Calculated properties

formula  space group  case  theory  remark  result  lab value
lanthanum magnesium silicide La2MgSi2  P4/mbm, #127  -  DFT-r2SCAN  -  mean energy of a set of vacancies 2.07 eV  -
MgNi4O8  R-3m  (01-15) surface  r2SCAN+U  -  surface energy 1.21 J/m²  -
Si64C  Cmm2  -  DFT-r2SCAN  -  density 2.31 g/cm³; cohesive energy 4.66 eV/atom  -
scandium titanium nitride ScTi3N4  Cmmm, #65  -  DFT-r2SCAN  100% if the elements aren't told apart  share of the equilibrium shape on its main form of face 67 %  -
intermetallic VW4Mo4(100) surface  Fmmm, #69  -  DFT-r2SCAN  -  work function 4.67 eV  -
ScAsTe  Pnma  (102) surface  DFT-r2SCAN  may be polar  surface energy 0.59 J/m²  -
Ta  P42/mnm  no spin  DFT-r2SCAN  -  volume 18.9 Å³ per atom  Ta (P-421m): volume 18.44 Å³/atom (295 K, diffraction)
In2GeTe(110) surface  I-42d, #122  -  band alignment in G0W0 (on r2SCAN's bands)  -  ionisation energy by G0W0 5.31 eV; electron affinity by G0W0 4.87 eV; margin for making hydrogen at pH 7 by G0W0 -0.84 eV; margin for making oxygen at pH 7 by G0W0 0.05 eV; limiting margin for splitting neutral water by G0W0 at the most stable face -0.84 eV  -
ZnAlSbTe  R3m  -  HSE06+D3  -  formation energy -0.34 eV per atom  -
ordered Mg0.5Hg0.5Se  Pmn21, #31  -  DFT-r2SCAN  -  electronic permittivity by r2SCAN 6.72  -
NaIn3As2Se2  P-4m2, #115  neutral Se vacancy, selenium-rich environment  r2SCAN+rVV10  -  formation energy 2.74 eV  -
intermetallic Li2Ag6Al(001) surface  P42/mnm, #136  -  DFT-r2SCAN  -  work function 3.90 eV  -
Ga24GeSi5O48  P2/m  -  r2SCANh  -  calculated band gap with spin-orbit coupling 4.35 eV; density 5.42 g/cm³; energy above competing phases 55 meV/atom  -
Ga2AlAsSe3  Cm, #8  -  DFT-HSE06  -  calculated band gap 1.38 eV  -
intermetallic Cr4Al  I4/m, #87  -  DFT-r2SCAN  -  volume 13.2 Å³ per atom  -
calcium lutetium oxide CaLu2O4  Pnma, #62  interstitial Na atom  DFT-r2SCAN  -  volume that one added Na atom takes up 17.3 Å³; change of the cell's net moment with one Na atom added 0.00 μB  -
magnesium mercury ruthenium sulfide Mg3Hg12RuS16  Fmm2, #42  -  r2SCAN+rVV10  -  largest atomic moment 1.26 μB; magnetisation 0.00 T  -
In2TeSe  P-3m1  (0001) surface, slab: large  the study of adsorption in HSE06+D4 (starting from r2SCAN+rVV10's structures)  -  adsorption energy of CO by HSE06+D4 -0.04 eV  -
Ag2Al2Te3S  C2, #5  -  a fit to the RPA's screening (on r2SCAN's bands)  -  inverse range of the screening 1.19 Å⁻¹  -
Ba3GeO5  I4/mcm  -  DFT-r2SCAN  -  shear modulus 39 GPa; Young's modulus 101 GPa  -
NaSb(PO4)2  C2/m  -  r2SCAN+rVV10  -  net magnetic moment 0.00 μB per atom  -
Re5Co  Cmmm  -  DFT-r2SCAN  -  density 19.58 g/cm³; energy above competing phases 101 meV/atom; cohesive energy 6.98 eV/atom; states at Fermi level 0.80 per eV per atom  -
Cu8Ag  I4/mmm  (110) surface  DFT-r2SCAN  on the Cu side of (110), next to Cu  barrier to splitting adsorbed H2O in r2SCAN 0.85 eV; barrier to splitting gaseous H2O in r2SCAN 0.48 eV; energy of H2O's fragments side by side in r2SCAN -0.48 eV; transition-state energy for splitting H2O in r2SCAN 0.485 eV  -
Mn2Sb2O7  Fd-3m, #227  -  DFT-r2SCAN  -  largest atomic moment 4.28 μB; magnetisation 0.00 T; lead of parallel spins over the best other order -13 meV per magnetic atom  -
V15WP64  C2  -  DFT-r2SCAN  -  shear modulus 66 GPa; Young's modulus 158 GPa  -
Hf2Zn  I4/mmm  -  DFT-r2SCAN  -  net magnetic moment 0.00 μB per atom  -
12R-Rb2LiFeF6  -  -  r2SCAN+U  -  shear modulus 25 GPa; Young's modulus 64 GPa  -
MgTi4N5  I4/m  -  r2SCAN, at 300 K with vibrations  -  volume at 300 K with vibrations by r2SCAN 9.61 Å³ per atom  -
BaS3  P21212  -  r2SCAN+rVV10  -  shear modulus 21 GPa; Young's modulus 53 GPa  -
Cu2MgSiSe3S  Cm, #8  P at the Se position  the study of a defect in HSE06 (with r2SCAN's lattice and size correction)  -  defect's acceptor level by HSE06, above the valence-band top 0.67 eV; defect's deepest level by HSE06, from the nearer band edge 0.67 eV  -
scandium cobalt germanide Sc2Co3Ge5  Cmc21, #36  isolated Au solute atom  DFT-r2SCAN  -  heat of solution of Au -0.26 eV; heat of solution of Au at saturation 0.20 eV; change of volume by one atom of Au 9.8 Å³  -
Ag2HgSiO4  Fmm2  -  DFT-r2SCAN  -  formation energy -1.22 eV per atom  -